Computed values

LAK run on lanthanum tritelluride in Cmcm finished: calculated E_g = 0.0 eV [experiment: band gap 0 eV (a metal, no gap)]
Stillinger-Weber (force field) run on CdZn5S6 in P3m1, (0001) in-plane biaxial strain of +1% finished: mean atomic volume = 21 Å3/atom
DFT-PBE run on NaAgN2O4 in Cm finished: mean atomic volume = 15 Å3/atom [experiment: NaAgN2O4 (F222): volume 14.32 Å³/atom (diffraction)]
PET-MAD-S 1.6 (machine-learned potential) run on ordered HfGe0.5Si0.5Te in P-4m2 (remark: doubtful: it relaxed to a cell whose proportions differ from the given one's by over 8%) finished: single-crystal elastic constant C44 = 24.04 GPa, Poisson's ratio ν_H in the Hill approximation = 0.162, polycrystalline P-wave velocity = 3.138 km s⁻¹, speed of sound (shear waves, polycrystal) = 1.993 km s⁻¹, Θ_D (elastic) = 229.3 K
AM05 run on AlTaC2 in P3m1 (remark: doubtful: it includes the strain energy of another functional's geometry) finished: formation energy = 0.1 eV/atom
DFT-PBEsol run on cubic Laves phase yttrium dialuminide, +1.5% biaxial strain parallel to (001), zero out-of-plane strain finished: density of states N(E) averaged over approximately E_F ± 0.2 eV = 0.596 states/eV per atom, E_strained − E_unstrained = 5.539 meV per atom, average in-plane stress (tensile positive) = 3.042 GPa
DFT-PBEsol run on cubic GeTiO3 (remark: doubtful) finished: direction-averaged hole mass m_h (harmonic mean) = 1.443 mₑ
SevenNet-0 (machine-learned potential) run on KSrZrBiO6 in F-43m finished: formation energy = -2.2 eV/atom